Computed values

## Mg3S2Se [P-3m1], +1% biaxial strain in the (11-20) plane
DFT (LDA) results
V/N: 18.1 Å^3/atom

## CuAu-type GaInAs2, +1% biaxial strain in the (001) plane, other dimensions held
DFT (LDA) results
remark: without LO-TO splitting
top zone-centre optical mode: 236 cm⁻¹

## magnesium oxide MgO [P4/mmm, tetragonal]
rev-vdW-DF2 results
V/N: 16.1 Å^3/atom
measured: MgO (Fm-3m): volume = 9.34 Å³/atom (296 K, diffraction)

## HfSiC2 [R3m, rhombohedral]
PBE0 results
calculated band-gap energy: 2.73 eV

## magnesium aluminum nitride Mg3Al2N4 [C2/c, monoclinic], +1.5% uniaxial strain along [001]
DFT-PBE results
cell parameter a: 9.998 Å
cell length b: 7.222 Å
lattice parameter c: 5.573 Å
theoretical density: 3.019 g cm⁻³
average nearest-neighbor distance: 1.993 Å
distance from aluminum to the closest atom in its first coordination shell: 1.886 Å
measured: unstrained Mg3Al2N4 (hexagonal): density = 3.05 g/cm³

## lead zinc fluoride Pb2ZnF6 [I4/mmm, tetragonal], at 5 GPa
rVV10 results
hole effective mass (harmonic mean over directions): 1.192 m_e

## scandium indium aluminum oxide ScIn2AlO6 [R3, rhombohedral], -2.4% biaxial strain in the (0001) plane
DFT-PBEsol results
calculated direct gap Eg,dir: 3.108 eV

## WMo3S4Se4 [P3m1, trigonal], +2% biaxial strain in the (0001) plane, other dimensions held
MACE-MPA-0+D3(BJ) (machine-learned potential) results
strain energy: 13.12 meV/atom
direction-averaged in-plane stress σip (positive for tension): 5.179 GPa

## cadmium scandium tin oxide CdSc2SnO6 [P-6m2, hexagonal]
MACE-MPA-0 (machine-learned potential) results
lowest ω_opt(Γ) (< 0 if imaginary): -214.9 cm⁻¹

## tungsten molybdenum selenide WMoSe4 [Pmmn, orthorhombic], -0.5% biaxial strain in the (010) plane
PBE+D3(BJ) results
V/N: 19.7 Å^3/atom

## aluminum gallium antimonide AlGaSb2 [P3m1, trigonal]
DFT-PBE results
theoretical density: 4.689 g cm⁻³
average nearest-neighbor distance: 2.692 Å
cell parameter a: 4.390 Å
lattice parameter c: 14.44 Å
mean Sb-site bond distance (CN = 4): 2.695 Å

## indium gallium aluminum arsenide InGaAlAs3 [Cm, monoclinic]
DFT-PBEsol results
polycrystalline P-wave velocity: 4.777 km s⁻¹
transverse sound velocity vt of the polycrystalline aggregate: 2.683 km s⁻¹
Debye temperature ΘD from the average sound velocity: 306.1 K

## InGa3Te4 [P3m1], on the lattice of InGa3Se4
SevenNet-0+D3(BJ) (machine-learned potential) results
lowest ω_opt(Γ) (< 0 if imaginary): 13.74 cm⁻¹

## tetragonal PbTiO3 [P4mm], -2% biaxial strain in the (110) plane
mBJ results
remark: doubtful
average electron effective mass: 1.00 m_e

## cadmium selenide CdSe, two-dimensional (2D) nanosheet
DFT-PBEsol results
calculated band-gap energy: 0.38 eV

## KNaFe4As4 [Cmmm], no spin
DFT-PBE results
density of states N(E) averaged over approximately EF ± 0.2 eV: 1.082 states/eV per atom
energy difference E − E(FM start): 41.00 meV per Fe atom

## intermetallic YScCo2Ga10 [Pmmm, orthorhombic]
DFT (LDA) results
density of states N(E) averaged over approximately EF ± 0.4 eV: 0.300 states/eV per atom

## CdHg2Se3 [Imm2]
B3LYP results
calculated direct gap Eg,dir: 0.351 eV

## tantalum niobium vanadium oxide TaNb2VO10 [Pm, monoclinic]
vdW-DF-C09 results
V/N: 13.4 Å^3/atom

## intermetallic MoAg [P-6m2, hexagonal]
MACE-MPA-0 (machine-learned potential) results
elastic modulus C44: 37.43 GPa
Poisson's ratio (Hill): 0.422

## lithium rhenium oxide Li4ReO4 [I4/m, tetragonal]
DFT-PBEsol results
net magnetic moment μ: 0.01 μB per atom

## SnGe2C3 [Cc], P1 order
DFT-PBEsol results
average electron effective mass: 0.32 m_e

## In4N3F3 [C2, monoclinic]
PET-MAD-S 1.6 (machine-learned potential) results
remark: without LO-TO splitting
top zone-centre optical mode: 655 cm⁻¹

## strontium iron vanadium oxide Sr2FeVO6 [P4/mmm, tetragonal], at 4 GPa
DFT-PBE results
density of states N(E) averaged over approximately EF ± 0.2 eV: 0.263 states/eV per atom
spin polarisation in the vicinity of the Fermi level: -32.74 %
maximum atom-resolved spin moment: 2.494 μ_B

## hafnium tungsten titanium oxide Hf2WTiO8 [Cmm2, orthorhombic], -3.6% uniaxial strain along [001], other dimensions held
PET-OMat-S (machine-learned potential) results
strain energy: 20.97 meV/atom
tension-positive uniaxial stress: -15.60 GPa

## NbCrCSi [Pmm2, orthorhombic]
DFT (LDA) results
calculated band-gap energy: 0.00 eV

## potassium zinc selenide K6ZnSe4 [P6_3mc, hexagonal], +1.5% biaxial strain in the (0001) plane, other dimensions held
DFT-r2SCAN results
hole effective mass (harmonic mean over directions): 1.123 m_e
strain energy: 2.204 meV/atom
direction-averaged in-plane stress σip (positive for tension): 0.771 GPa

## AlNbO4 [I-4m2], on the lattice of ScNbO4
DFT-PBEsol results
polycrystalline shear modulus in the Voigt-Reuss-Hill approximation: 57.93 GPa
modulus of elasticity (Hill average): 146.5 GPa
elastic modulus C11: 190.2 GPa
elastic modulus C12: 62.15 GPa
elastic modulus C13: 69.07 GPa

## cadmium indium aluminum oxide CdInAlO4 [R3m, rhombohedral]
DFT-PBEsol results
lowest ω_opt(Γ) (< 0 if imaginary): 68.67 cm⁻¹

## calcium zinc oxide CaZn3O4 [I-42m, tetragonal]
PET-OMat-S+D3(BJ) (machine-learned potential) results
V/N: 13.2 Å^3/atom

## AlB7N8 [Pmm2, orthorhombic], at 3 GPa
PBE+D3(BJ) results
maximum first-shell bond length around boron: 1.506 Å
(V − V0)/V0: -7.315 %

## Cd4HgSe5 [P63mc]
Stillinger-Weber (force field) results
V/N: 27.8 Å^3/atom